Formula & Symmetry & System & Method & Result & lab value \\
\hline
trigonal SnReS$_{2}$Se$_{2}$ & P3m1, no. 156 & - & PBE+D3(BJ) & density 7.044 g/cm³; mean distance to the nearest neighbour 2.558 Å; lattice constant a 3.474 Å; lattice constant c 23.78 Å; mean distance from the Sn site to its 6 nearest neighbours 2.680 Å & - \\
trigonal As$_{3}$Se$_{2}$S & P$\bar{3}$m1, no. 164 & - & PBEsol & density 5.745 g/cm³; mean distance to the nearest neighbour 2.699 Å; lattice constant a 3.888 Å; lattice constant c 9.156 Å; mean distance from the As site to its 6 nearest neighbours 2.715 Å & - \\
orthorhombic W$_{2}$GeSiO$_{8}$ & Cmmm, no. 65 & - & PBEsol & density 8.360 g/cm³; mean distance to the nearest neighbour 1.847 Å; lattice constant a 6.415 Å; lattice constant b 6.624 Å; lattice constant c 5.575 Å; mean distance from the W site to its 6 nearest neighbours 2.022 Å & - \\
monoclinic VMo$_{3}$S$_{6}$Se$_{2}$ & Pm, no. 6 & - & r2SCAN+D3(BJ) & density 5.215 g/cm³; mean distance to the nearest neighbour 2.395 Å; lattice constant a 5.554 Å; lattice constant b 3.204 Å; lattice constant c 12.33 Å; β of the conventional cell 90.30 ° & - \\
orthorhombic hafnium zirconium silicide HfZr$_{3}$Si$_{4}$ & Pmmm, no. 47 & - & PBEsol & density 6.753 g/cm³; mean distance to the nearest neighbour 2.729 Å; lattice constant a 3.882 Å; lattice constant b 4.651 Å; lattice constant c 7.689 Å; mean distance from the Zr site to its 12 nearest neighbours 2.927 Å & - \\
RbAu5 & P6/mmm & - & PBEsol & density 13.92 g/cm³; mean distance to the nearest neighbour 2.864 Å; lattice constant a 5.770 Å; mean distance from the Rb site to its 18 nearest neighbours 3.535 Å & a = 5.762, c = 4.442 Å (diffraction) \\
spinel ZnIn2O4 & Fd-3m & - & PBE & density 6.425 g/cm³; mean distance to the nearest neighbour 2.100 Å; lattice constant a 9.054 Å; mean distance from the In site to its 6 nearest neighbours 2.209 Å & - \\
trigonal cadmium mercury sulfide CdHgS$_{2}$ & P3m1, no. 156 & P3m1 ordered phase, 17% dissimilar pairs & PBEsol & density 6.234 g/cm³; mean distance to the nearest neighbour 2.533 Å; lattice constant a 4.146 Å; lattice constant c 20.25 Å & - \\
trigonal W$_{3}$MoS$_{5}$Se$_{3}$ & P3m1, no. 156 & - & rev-vdW-DF2 & density 7.647 g/cm³; mean distance to the nearest neighbour 2.459 Å; lattice constant a 3.217 Å; lattice constant c 25.31 Å; mean distance from the Mo site to its 6 nearest neighbours 2.472 Å & - \\
trigonal TaSi$_{2}$CGe$_{2}$ & P3m1, no. 156 & - & PBE & density 6.405 g/cm³; mean distance to the nearest neighbour 2.202 Å; lattice constant a 3.152 Å; lattice constant c 11.88 Å; mean distance from the Ta site to its first shell of neighbours 2.305 Å & - \\
cubic niobium phosphide NbP & Fm$\bar{3}$m, no. 225 & - & PBEsol & density 6.505 g/cm³; mean distance to the nearest neighbour 2.510 Å; lattice constant a 5.020 Å; mean distance from the P site to its 6 nearest neighbours 2.510 Å & NbP (tetragonal, I41md): density = 6.5 g/cm³ (298 K) \\
hexagonal BaSrAu$_{10}$ intermetallic & P6/mmm, no. 191 & +1.6% axial strain in the [0001] direction & PBEsol & density 14.39 g/cm³; mean transverse strain -0.570 % & - \\
cubic TiCo intermetallic & Pm$\bar{3}$m, no. 221 & under biaxial strain of -0.75% in the (001) plane & PBEsol & density 7.038 g/cm³; mean distance to the nearest neighbour 2.539 Å; shortest distance from Co to its first shell of neighbours 2.539 Å; longest distance from Co to its first shell of neighbours 2.539 Å; strain normal to the (001) plane 0.988 % & - \\
GdCrGe3 & P63/mmc & - & PBEsol & density 8.085 g/cm³; mean distance to the nearest neighbour 2.559 Å; lattice constant a 6.019 Å; lattice constant c 5.592 Å; mean distance from the Gd site to its 12 nearest neighbours 3.091 Å & - \\
monoclinic magnesium zinc selenide Mg$_{3}$ZnSe$_{4}$ & C2/m, no. 12 & - & PBEsol & density 4.765 g/cm³; mean distance to the nearest neighbour 2.681 Å; lattice constant a 12.68 Å; lattice constant b 3.824 Å; lattice constant c 6.629 Å; β of the conventional cell 99.95 ° & - \\
W4S5Se3 & Pm & Pm order with 54% unlike pairs & PBE+D3(BJ) & density 8.531 g/cm³; mean distance to the nearest neighbour 2.438 Å; lattice constant a 5.532 Å; lattice constant b 3.199 Å; lattice constant c 12.46 Å; β of the conventional cell 90.46 ° & - \\
CuAu-ordered InGaP$_{2}$ & P$\bar{4}$m2, no. 115 & - & PBE & density 4.347 g/cm³; mean distance to the nearest neighbour 2.449 Å; lattice constant a 4.042 Å; lattice constant c 5.763 Å; mean distance from the P site to its 4 nearest neighbours 2.484 Å & - \\
rhombohedral scandium indium nitride ScInN$_{2}$ & R$\bar{3}$m, no. 166 & - & PBEsol & density 6.561 g/cm³; mean distance to the nearest neighbour 2.264 Å; lattice constant a 3.252 Å; lattice constant c 15.57 Å; mean distance from the In site to its 6 nearest neighbours 2.321 Å & - \\
tetragonal HfGe$_{2}$SnO$_{8}$ & P$\bar{4}$m2, no. 115 & - & PBE & density 7.176 g/cm³; mean distance to the nearest neighbour 1.947 Å; lattice constant a 3.438 Å; lattice constant c 11.17 Å; mean distance from the Ge site to its 4 nearest neighbours 1.915 Å & - \\
AlB3As4 & P-43m & -3% biaxial strain in the (001) plane & PBEsol & density 4.889 g/cm³; mean distance to the nearest neighbour 2.124 Å; shortest distance from Al to its first shell of neighbours 2.297 Å; longest distance from Al to its first shell of neighbours 2.297 Å; strain normal to the (001) plane 2.071 % & - \\
tetragonal magnesium lutetium tantalum oxide Mg$_{2}$LuTaO$_{6}$ & P4/mmm, no. 123 & - & r2SCAN & density 6.193 g/cm³; mean distance to the nearest neighbour 2.108 Å; lattice constant a 4.056 Å; lattice constant c 8.158 Å; mean distance from the Lu site to its 6 nearest neighbours 2.065 Å & - \\
tetragonal BaSbPO$_{2}$ & P4/mmm, no. 123 & - & r2SCAN & density 5.849 g/cm³; mean distance to the nearest neighbour 2.389 Å; lattice constant a 4.283 Å; lattice constant c 4.984 Å; mean distance from the Sb site to its 4 nearest neighbours 2.142 Å & - \\
trigonal magnesium manganese oxide MgMnO$_{2}$ & P3m1, no. 156 & - & PBEsol & density 3.670 g/cm³; mean distance to the nearest neighbour 2.003 Å; lattice constant a 3.279 Å; lattice constant c 16.22 Å; mean distance from the Mn site to its 4 nearest neighbours 2.038 Å & - \\
Ta3SbO10 & Pmm2 & - & LDA & density 7.259 g/cm³; mean distance to the nearest neighbour 1.917 Å; lattice constant a 3.815 Å; lattice constant b 3.823 Å; lattice constant c 12.93 Å; mean distance from the Sb site to its 6 nearest neighbours 1.968 Å & - \\